Calculated properties

When a (1 1 0)-oriented surface of TiNbCN (P4/mmm, tetragonal) (film 8.7 angstroms in thickness) is calculated with GGA-PBEsol, the vacuum work function is 3.41 eV. We ran r²SCAN on a (10-11)-oriented surface of PtAs2 (P-3m1, trigonal) (film 15.7 angstroms in thickness) and found that its vacuum work function is 4.80 eV. We ran WC on a (10-10)-oriented surface of NiAs-type VP (film 5.3 angstroms in thickness) and found that its vacuum work function is 4.89 eV. When a sheet of TiSnSSe3 (Pm) (1 layer) is calculated with GGA-PBE, the vacuum work function is 5.68 eV. We ran LDA on a (10-10)-cut slab of AuAgSn2 (thickness of about 7 Å, with substitution of the outermost Sn by Pd) and found that its vacuum work function is 4.83 eV. When Li (Im-3m) is measured, the work function is 2.9 eV. We ran rSCAN on the (0001) surface of hcp Li (P63/mmc) (10.2 Å film) and found that its vacuum work function is 3.41 eV. As measured, CrSi2 (C40, P6222) has a work function of 3.9 eV. When a (0001)-oriented surface of C40 CrSi2 (film 10.6 angstroms in thickness) is calculated with GGA-PBEsol (remark: doubtful), the vacuum work function is 4.39 eV. When a (0 0 1)-oriented surface of FeS (Pnma, orthorhombic) (film 5.6 angstroms in thickness) is calculated with GGA-PBE (remark: doubtful), the vacuum work function is 5.32 eV.